DFT results

HSE06 predicts that C₁₁H₁₁BrO₂S (space group Cc) has a calculated electronic band gap of 4.5 eV. HSE06 predicts that Fe(AsF₃)₂(AsF₆)₂ (space group P2₁/c) has a calculated electronic band gap of 4.1 eV. r2SCAN predicts that LaScO₃ (space group I4/mcm) has a calculated electronic band gap of 3.8 eV. Experiment gives LaScO3 (Pnma) a band gap of 6.0 eV (onset of optical conductivity). HSE06 predicts that AgAu2AlTe4 (space group I-42m) has a calculated electronic band gap of 0.0 eV. HSE06 gives K₂Ni(NO₃)₄ (space group Cc) a calculated electronic band gap of 5.0 eV. HSE06 gives C₁₂H₉BrCl₂N₂O₄ (space group P1̄) a calculated electronic band gap of 4.1 eV. HSE06 gives RbMgVO₄ (space group F4̄3m) a calculated electronic band gap of 5.3 eV. HSE06 predicts that Sr₂Pt₄BiSb₃ (space group P4̄m2) has a calculated electronic band gap of 0.0 eV. HSE06 gives FeIn(AsO₄)₂ (space group I4̄m2) a calculated electronic band gap of 3.9 eV. HSE06 gives Ac₂ZrP₂N₆ (space group R3̄m) a calculated electronic band gap of 2.7 eV. r2SCAN+rVV10 gives CaLa₂MgO (space group P4/mmm) a calculated electronic band gap of 0.0 eV. HSE06 predicts that C₈H₈O₄F₂ (space group P1̄) has a calculated electronic band gap of 3.3 eV. HSE06 gives RbBiCl₁₄ (space group P1) a calculated electronic band gap of 3.7 eV. HSE06 gives Y2MnCoGe2C (space group Cm) a calculated electronic band gap of 0.0 eV. HSE06 gives HoTeI (space group Pmmn) (remark: 4f levels left out) a calculated electronic band gap of 2.0 eV. r2SCAN+U gives AgCuNiF₆ (space group P1̄) a calculated electronic band gap of 0.6 eV. HSE06 gives SrCaNiWO6 (space group Pc) a calculated electronic band gap of 4.4 eV. HSE06 gives Cs2RbOF (space group Cmcm) a calculated electronic band gap of 2.9 eV. HSE06 gives RbTlHg₂Se₄ (space group I222) a calculated electronic band gap of 2.0 eV. r2SCAN+rVV10 predicts that Tl₂Pu₂TeSe₆ (space group C2/m) has a calculated electronic band gap of 0.5 eV. HSE06 gives C₇H₈BrNO (space group P1̄) a calculated electronic band gap of 4.3 eV. HSE06 predicts that FeV(PO₄)₂ (space group P1) has a calculated electronic band gap of 1.7 eV. HSE06 gives La₂GeBrCl (space group P3m1) a calculated electronic band gap of 0.7 eV. HSE06 gives Li₂BaCu₂P₂ (space group R3̄m) a calculated electronic band gap of 0.0 eV.